Calculated properties

When hexagonal LiF (lithium fluoride) (P6<sub>3</sub>/mmc) is calculated with r2SCAN, the formation energy is -3.13 eV atom⁻¹. Experiment gives LiF (Fm-3m) a formation enthalpy of -611.7 kJ/mol (298 K). We ran HSE06 on orthorhombic CsF<sub>3</sub> (caesium trifluoride) (Cmcm) and found that its calculated smallest direct band-gap energy E<sub>g</sub>,dir is 4.21 eV. We ran r2SCAN on tetragonal RuLaSiH (P4/nmm) and found that its calculated energy gap is 0.00 eV. We ran r2SCAN on trigonal Pt<sub>3</sub>Li<sub>5</sub>Sb<sub>3</sub> (P3m1) and found that its total magnetic moment per atom is 0.00 μB/atom. We ran an independent-particle absorption spectrum (r2SCAN+D4, shifted to HSE06's gap) on YSeCl (Pmmn) (gap: HSE06, wavelength: 589, thickness: 500) and found that its calculated absorption onset offset E<sub>onset</sub> − E<sub>g</sub> is 0.62 eV, its polarization anisotropy of the absorption onset is 0.19 eV, its linear absorption coefficient at a wavelength of 589 nm is 0.00 per μm, its theoretical maximum solar cell efficiency for a film 500 nm thick is 0.2 %, its index of refraction at 589 nm is 2.26 and its 589 nm birefringence is 0.316. We ran r2SCAN on orthorhombic Al<sub>3</sub>WB<sub>8</sub> (Cmmm) and found that its average volume per atom is 8.5 Å3/atom. When marcasite-type FeSe2 (Pnnm) is calculated with r2SCAN, the ε<sub>s</sub> is 23.1. When tetragonal BeCdF<sub>4</sub> (I4<sub>1</sub>/a) (temperature: 300) is calculated with Boltzmann equation in PET-MAD, on a structure that the potential relaxed and DFT didn't, the proportion of lattice thermal conductivity due to interband phonon tunnelling at 300 K (Boltzmann transport, machine-learned interatomic potential) is 10 %, the four-phonon scattering fraction for heat-carrying phonons at 300 K (BTE, MLIP) is 9 % and the thermal-conductivity-weighted median phonon mean free path at 300 K from the BTE with a machine-learning interatomic potential is 13.1 nm. When orthorhombic Tl<sub>2</sub>Te<sub>3</sub> (dithallium tritelluride) (Pnma) is calculated with r2SCAN, the E<sub>hull</sub> (compound itself excluded from the hull) is 9 meV atom⁻¹. We ran r2SCAN on tetragonal Cu<sub>2</sub>Mg<sub>2</sub>Ba (I4/mmm) and found that its average volume per atom is 23.6 Å3/atom. When trigonal NbGa<sub>3</sub>Ra<sub>3</sub>Si<sub>2</sub>O<sub>14</sub> (P321) is calculated with an optimally tuned hybrid (PBE-based, with a spin-orbit correction), the calculated energy difference ΔE<sub>g</sub> between the smallest direct and fundamental band gaps using the optimally tuned (OT) hybrid is 0.00 eV. We ran r2SCAN on orthorhombic Al<sub>2</sub>CaB<sub>6</sub> (Pbam) and found that its hyperbolic window width ΔE is 0.13 eV, its CIELAB chroma is 12, its CIELAB L* is 72, its a* (+ red, − green) is 6, its b* is 11 and its smallest eigenvalue of the plasma frequency tensor is 2.47 eV. When monoclinic CuSrTeF (P2<sub>1</sub>/m) is calculated with r2SCAN, the formation energy is -2.12 eV atom⁻¹. When trigonal SnNiCoSb (P3m1) is calculated with r2SCAN, the phonon contribution to the resistivity at T = 300 K along the best-conducting axis is 7.36 μΩ-cm, the ratio of the largest to the smallest principal resistivity is 2.61, the phonon contribution to the resistivity at 77 K (Ziman formula, r2SCAN meta-GGA) is 1.55 μΩ-cm, the phonon-limited (1/ρ)(dρ/dT) at T = 300 K from r2SCAN is 0.358 % per K, the Drude relaxation time at 300 K (r2SCAN) is 15.4 fs and the r2SCAN plasma frequency is 5.85 eV. We ran r2SCAN on danburite (CaSi<sub>2</sub>B<sub>2</sub>O<sub>8</sub>) and found that its average volume per atom is 10.5 Å3/atom. As measured, it has a volume of 10.46 Å³/atom (diffraction). When HfAuGa (P-6m2) is calculated with r2SCAN, the ρ<sub>calc</sub> is 13.60 g cm⁻³, the cohesion energy is 4.78 eV atom⁻¹ and the DOS at E<sub>F</sub> is 0.29 per eV per atom.